Simulation summary

We ran r²SCAN on YZnPb (space group #194) and found that its ΔE_f is -0.56 eV per atom.

When C16H11ClO (space group #1) is calculated with TASK, the calculated bandgap is 2.68 eV.

We ran r²SCAN on Zr2Nb2AlGa (space group #99) and found that its density of electronic states g(E) within roughly 0.4 eV on either side of the Fermi level is 0.828 states/eV per atom and its E − E(P4/nmm ordering) is 1.394 meV atom⁻¹.

We ran PBEsol on V3Se4 (space group #2) (+0.75% uniaxial strain along [100]) and found that its cell parameter a is 3.315 angstrom, its unit-cell parameter b is 6.063 angstrom, its c-axis length is 6.802 angstrom, its crystallographic density D_x is 6.506 g/cm3, its mean nearest-neighbour distance is 2.458 angstrom and its minimum first-shell coordination distance d_min of Se is 2.413 angstrom.

We ran HSE06 on Lu3Ru2Zn4 (space group C2/m) and found that its ΔE_f is -0.36 eV per atom.

When MnMoIr6 (space group #187) (spins 120° spiral) is calculated with rev-vdW-DF2, the net magnetization is 0.00 μ_B/atom.

When CaB2F8 (space group #164) (-0.8% biaxial strain in the (0001) plane) is calculated with LDA (remark: doubtful: it relaxed to a cell whose proportions differ from the given one's by over 8%), the volume is 10.5 Å3/atom. Measurements on unstrained CaB2F8 (Pbca) find a volume of 12.56 Å³/atom (diffraction).

We ran WC on Pb2SO (space group Pmma) and found that its density of electronic states g(E) within roughly 0.2 eV on either side of the Fermi level is 0.053 states/eV per atom.

When CdTiSO6 (space group P-31c) is calculated with mBJ, the calculated bandgap is 3.43 eV.

We ran HSE06 on Rh2NiAl4 (space group R-3m) and found that its calculated bandgap is 0.00 eV.

When Hg4ZnSe4Te (space group #44) is calculated with SevenNet-l3i5 (machine-learned potential), the lowest zone-center optical phonon frequency (negative if imaginary) is 20.54 1/cm.

We ran HSE06 on thortveitite-type indium digermanate (space group #12) and found that its calculated minimum vertical band gap is 3.827 eV. Experiment gives In2Ge2O7 (C2/m) a band gap of 4.43 eV.

We ran r²SCAN on Ba7FeBi2O2 (space group #139) and found that its crystallographic density D_x is 5.735 g/cm3, its mean nearest-neighbour distance is 2.998 angstrom, its cell parameter a is 5.374 angstrom and its ⟨d_NN⟩ (Fe site, 12-fold coordination) is 3.840 angstrom.

When In3BNAs3 (space group #160) is calculated with HSE06, the calculated bandgap is 0.00 eV.

We ran PET-OMat-S (machine-learned potential) on CaLaPt2Ni6B2 (space group #191) and found that its volume is 13.7 Å3/atom.

When CaFeOSe (space group #4) is calculated with PBEsol+DMFT, the largest lasting magnetic moment of any d shell in the paramagnetic regime is 3.797 Bohr magnetons and the max. instantaneous d moment is 3.826 Bohr magnetons.